Formula & Space group & System & experiment & Method & Remark & Theoretical band gap [eV] \\
\hline
W$_{4}$TaN$_{5}$ & P$\bar{6}$m2, hexagonal & - & - & r2SCAN-L & - & 0.00 \\
Mg$_{4}$SnSe$_{2}$Te$_{3}$ & R3m, rhombohedral & under biaxial strain of -1% in the (0001) plane & - & HISS+SOC & - & 0.43 \\
ordered Mg$_{0.5}$Zn$_{0.5}$O & P4/mmm, tetragonal & uniaxially strained by -1.5% along [110] & Mg0.5Zn0.5O (alloy): band gap = 4.5 eV (film, metastable solid solution) & DFT (PBEsol) & - & 1.55 \\
In$_{2}$Ga$_{2}$BAs$_{5}$ & I$\bar{4}$m2, tetragonal & [110] axis strained by +4.5%, remaining dimensions unchanged & - & DFT (PBEsol) & - & 0.00 \\
Co$_{4}$Si & I4/m, tetragonal & - & - & AM05 & - & 0.00 \\
manganous sulfide & I$\bar{4}$m2, tetragonal & - & - & r2SCAN meta-GGA & - & 2.17 \\
Zr3AlC & Pm-3m & - & - & SCAN+rVV10 & - & 0.00 \\
cinnabar (mercury(II) sulfide) & - & uniaxially strained by +0.75% along [0001] & unstrained HgS (P3221): band gap = 2.0 eV & HSE06+D3(BJ) & - & 2.27 \\
wurtzite-derived zinc antimony nitride & - & - & Zn2SbN3 (alloy, P63mc): band gap = 1.55 eV (film, 4.25 K, near-band-edge photoluminescence) & rev-vdW-DF2 & - & 0.46 \\
MgZn$_{4}$Se$_{4}$Te & Imm2, orthorhombic & same cell size and shape as CdZn$_{4}$Se$_{4}$Te & - & mBJ & - & 2.34 \\
Zr4Sc2C3 & C2/m & - & - & r2SCAN meta-GGA & - & 0.00 \\
Ag2GeS2Te & Cmc21 & +1.5% shear strain between [010] and [001] & - & DFT (PBEsol) & - & 0.31 \\
Rh5Pd & P4/mmm & - & - & r2SCAN meta-GGA & - & 0.00 \\
CoCu$_{5}$ & Cmmm, orthorhombic & - & - & HSE06 hybrid DFT & - & 0.00 \\
rubidium hexachlorostannate(IV) & R$\bar{3}$, rhombohedral & - & Rb2SnCl6 (Fm-3m): optical gap = 4.42 eV (powder, diffuse reflectance) & DSH & - & 5.86 \\
Ga3B2As5 & I-4m2 & on the lattice of Al3B2As5 & - & r2SCAN meta-GGA & - & 0.52 \\
ordered AlP$_{0.5}$As$_{0.5}$ & P$\bar{4}$m2, tetragonal & under biaxial strain of -3% in the (110) plane & - & TASK & - & 2.08 \\
fluorite-type nickel disilicide & - & - & - & TPSS & - & 0.00 \\
CdS & P3221 & on the lattice of HgS & unstrained CdS (hexagonal, P63mc): band gap = 2.42 eV & optB86b-vdW & - & 0.34 \\
vacancy-ordered double perovskite cesium chlorostannate & - & - & band gap = 3.9 eV (vacancy-ordered double perovskite) & r2SCAN meta-GGA & - & 3.20 \\
CsAgAsCl$_{6}$ & C2, monoclinic & uniaxially strained by +1% along [001] & - & r2SCAN meta-GGA & - & 0.00 \\
Be2Zn4S2TeSe3 & C2 & - & - & HSE06 hybrid DFT & - & 2.77 \\
Ag$_{2}$B$_{2}$SeS$_{3}$ & P1, triclinic & - & - & HSE06 hybrid DFT & doubtful: it relaxed to a cell whose proportions differ from the given one's by over 8% & 2.78 \\
Pb3ZnSTe3 & R3m & - & - & HSE06 hybrid DFT & - & 1.39 \\
Cs2ZrBr5I & I4mm & +0.8% biaxial strain in the (100) plane & - & rev-vdW-DF2 & - & 2.15 \\
W$_{3}$IrPt$_{2}$ & P4/mmm, tetragonal & same cell size and shape as Nb$_{3}$IrPt$_{2}$ & - & HSE06 hybrid DFT & - & 0.00 \\
La$_{3}$Ni$_{2}$Au$_{2}$ & C2/m, monoclinic & - & - & HSE06 hybrid DFT & - & 0.00 \\
KTaO3 & Pm-3m & -1.2% uniaxial strain along [001] & unstrained KTaO3 (perovskite, Pm-3m): band gap = 3.5 eV & r2SCAN meta-GGA & - & 2.62 \\
barium zinc oxide & Cmcm, orthorhombic & - & - & PBE0-1/3 & - & 5.34 \\
AuCoS2 & R-3m & - & - & GW (G0W0 from HSE06) & - & 1.73 \\
rock-salt barium monoselenide & - & - & band gap = 3.6 eV & HSE06 hybrid DFT & - & 2.84 \\
Zr$_{4}$CuAg & P4/mmm, tetragonal & - & - & HSE06 hybrid DFT & - & 0.00 \\